First-principles data

PBEsol+DMFT gives TiPt2Se3S3 [R3] (1 + 1 superlattice) a maximum long-time d-shell magnetic moment in the paramagnetic phase of 0.000 Bohr magnetons and a maximum instantaneous local moment of a d shell of 1.432 Bohr magnetons.

When IrGe (Pnma) is measured, the formation enthalpy is -66.2 kJ/mol (by direct synthesis calorimetry). vdW-DF predicts that IrGe [Pnma] (remark: doubtful: it includes the strain energy of another functional's geometry) has an E_form of -0.12 eV per atom.

WC predicts that RhMn₃Ti₄ [P4/mmm, tetragonal] has a density of electronic states g(E) within roughly 0.4 eV on either side of the Fermi level of 0.893 states/eV per atom.

r2SCAN predicts that ScLuNAs [P2₁/m, monoclinic] (2/2 SL) has an average volume per atom of 16.6 Å3/atom.

LDA predicts that Co4Ni4N [I4/mmm] (1 + 1 superlattice) (remark: doubtful: it includes the strain energy of another functional's geometry) has an E_form of -0.02 eV per atom.

MACE-MPA-0 (machine-learned potential) predicts that CuGeAsS [R3m, rhombohedral] has a c44 of 22.11 GPa, a Poisson's ratio (Voigt–Reuss–Hill average) of 0.313, a v_L (polycrystal) of 4.438 km s⁻¹, a transverse acoustic velocity v_T in polycrystalline form of 2.314 km s⁻¹ and a Debye temperature derived from elastic moduli of 281.0 K.

HSE06+D3(BJ) predicts that Bi₂Se₂ICl [P3m1, trigonal] (1/1 SL) has a theoretical VBM–CBM gap of 1.59 eV.

PBEsol gives Pb₂Co₃Ba [P6/mmm, hexagonal] a mass per unit volume of 10.26 g/cm^3, a nearest-neighbor distance averaged over all atoms of 2.735 Å, an a of 5.862 Å, a unit-cell edge length c of 3.962 Å and a Co–neighbour distance averaged over the 8 closest atoms of 2.768 Å.

r2SCAN predicts that MgAsP [I2₁2₁2₁, orthorhombic] (1/1 SL) has a Debye temperature derived from elastic moduli of 315.5 K.

PET-OMat-S (machine-learned potential) predicts that TiZrNi₂ [Pm, monoclinic] (3/3 SL) has an average volume per atom of 15.3 Å3/atom.

PBEsol gives GaAlFe₂Mn₄ [Pmmm, orthorhombic] (1/1 SL) an E_form of -0.07 eV per atom.

PET-OMat-S (machine-learned potential) gives LaAg2In2 [I4/mmm] an average volume per atom of 25.3 Å3/atom.

HSE06 gives Ni₃Ti₂ [Cmcm, orthorhombic] an average volume per atom of 12.6 Å3/atom.

mTASK gives RbCN [R3m] a strong-absorption onset (α = 10 μm⁻¹) of 8.194 eV, a reflectance (589 nm) of 3.472 %, a refractive index at 589 nm of 1.458, a 589 nm extinction coefficient of 0.000, a refractive index at 193 nm of 1.589 and a 193 nm extinction coefficient of 0.000.

HSE06 predicts that ScRbSe₂ [R3m, rhombohedral] has an E_form of -1.79 eV per atom.

LDA predicts that Nb2Fe [I4/mmm] has a c13 of 176.5 GPa, a c33 of 265.0 GPa, a c44 of 47.90 GPa, a highest Γ-point phonon frequency of the simulation cell of 241.3 cm⁻¹, a maximum spin magnetic moment on a single atom of 0.758 Bohr magnetons and a magnetocrystalline anisotropy energy (MAE, easy axis positive) of -0.009 meV per atom.